DFT results

## AgSnGaF6 (P312)
HSE03 results
theoretical Eg (direct): 4.353 eV

## Al4PAs2Sb (R3m)
SOGGA results
theoretical Eg (direct): 0.590 eV

## double perovskite Ba2ScSbO6, +1.5% (001) biaxial strain
r2SCANh+SOC results
theoretical Eg (direct): 4.992 eV
experiment: unstrained Ba2ScSbO6 (Fm-3m): band gap = 4.2 eV (powder, diffuse reflectance)

## Hg2Ge2P3As (C2)
HSE06 results
theoretical Eg (direct): 0.564 eV
directional harmonic mean hole mass ⟨1/mh*⟩⁻¹: 0.092 mₑ

## Ge2Bi2S2Te3 (R3m)
HISS+SOC results
remark: doubtful: the gap is so narrow that the bands may be crossed or inverted
theoretical Eg (direct): 0.142 eV

## In4PAs2Sb (P-4m2)
r2SCAN0 results
theoretical Eg (direct): 1.116 eV

## GeAs2Te4 (R-3m), uniaxial strain ∥ [1-100]: -3.6%
r2SCAN+rVV10+SOC results
remark: doubtful: the gap is so narrow that the bands may be crossed or inverted
theoretical Eg (direct): 0.298 eV

## Ga4BAs3Sb2 (Cm)
evGW0@PBEsol results
theoretical Eg (direct): 1.123 eV

## K2Li2ZrSe4 (C2/m)
HSE06 results
theoretical Eg (direct): 1.702 eV

## Mg2PbSe4 (I-42m)
r2SCAN results
theoretical Eg (direct): 1.143 eV

## tristrontium dibismuthide (P-3m1)
HSE03 results
theoretical Eg (direct): 0.583 eV

## K3NaSe4O10 (Pm), on the lattice of K3NaS4O10
DSH results
theoretical Eg (direct): 4.855 eV